When the (1 1 0) facet of tetragonal TiMoN (I4_1md) (4.4 Å thick layer) is calculated with PBEsol, the near-Fermi-level density of states (DOS, window half-width ≈ 0.2 eV) is 1.019 states/eV per atom.
When a sheet of GeC (P63/mmc) (1 layer) is calculated with rSCAN, the electron affinity χ is 2.8 eV.
We ran PBE+D3(BJ) on Sb2Se2Te (Cm) and found that its lattice parameter a is 7.115 Å, its lattice parameter b is 4.106 Å, its cell length c is 9.845 Å, its crystal density is 6.293 g cm⁻³, its mean NN distance is 2.907 Å and its average distance from Se to its 3 nearest neighbors is 2.895 Å.
As measured, ScAlO3 (Pnma) has a volume of 9.30 Å³/atom (diffraction). We ran MACE-MPA-0 (machine-learned potential) on rhombohedral ScAlO3 (R3c) and found that its V/N is 10 Å³/atom.
When a nanosheet of rhombohedral Sb2S3 (R-3m) (1-layer-thick film) is calculated with r2SCAN+rVV10 (remark: doubtful: it includes the strain energy of another functional's geometry), the formation enthalpy is -0.3 eV per atom.
We ran r2SCAN on the point defect Sn_Sb in a sheet of MnSb2F12 (with 16.7% tin) and found that its net spin magnetization integrated over the cell is 14 Bohr magnetons and its maximum spin magnetic moment on a single atom is 4.204 Bohr magnetons.
We ran PBE on the (0 0 1) facet of alpha-NaHg (5.4 Å thick layer) and found that its mean NN distance is 3.154 Å, its vertical distance between the film's topmost and bottommost nuclei is 3.343 Å and its minimum interatomic distance is 3.052 Å.
When a sheet of HfSnS2Se2 (P2/m) (1 layer) is calculated with PBE+D3(BJ), the E_vac − E_F is 5.9 eV.
We ran LDA (VWN)+U on NiClI (R3m) and found that its net spin moment is 0.7 μB per atom.
We ran LDA on monoclinic HfSn2S4Se2 (Cm) (remark: doubtful) and found that its hole effective mass (harmonic mean over directions) is 0.544 m0.
When the point defect Vac_Al^{×} (site 3 of 3) in orthorhombic InAl2P3 (Pmm2) (24-atom supercell, referenced to the pure elements) is calculated with PBEsol+D3(BJ) (remark: doubtful: it includes the strain energy of another functional's geometry), the defect formation enthalpy ΔH_f is 4.8 eV.
We ran SevenNet-l3i5 (machine-learned potential) on orthorhombic Mn2FeSn (Ama2) and found that its G_VRH is 57.61 GPa, its VRH Young's modulus is 150.7 GPa, its Poisson's ratio ν_H in the Hill approximation is 0.308, its polycrystalline longitudinal elastic wave velocity v_l is 4.962 km/s, its aggregate shear-wave velocity V_S is 2.612 km/s and its Debye temperature from elastic constants is 360.9 K.
When monoclinic HfMoAs4 (Cm) is calculated with PBEsol (remark: without LO-TO splitting), the highest-frequency Γ mode without LO–TO splitting is 289 cm^-1.
We ran PBE on the (11-20) facet of alpha-Bi (6.9 Å thick layer) and found that its ionization potential is 4.4 eV.
When the (11-20) facet of rhombohedral LiAgCl2 (R3m) (6.0 Å thick layer) is calculated with PBEsol, the mean NN distance is 2.358 Å, the vertical distance between the film's topmost and bottommost nuclei is 4.520 Å and the minimum interatomic distance is 2.290 Å.
When the (110) surface of LiRuIn2 (Fm-3m) (11.4 Å film) is calculated with PBEsol, the E_vac − E_F is 4.3 eV.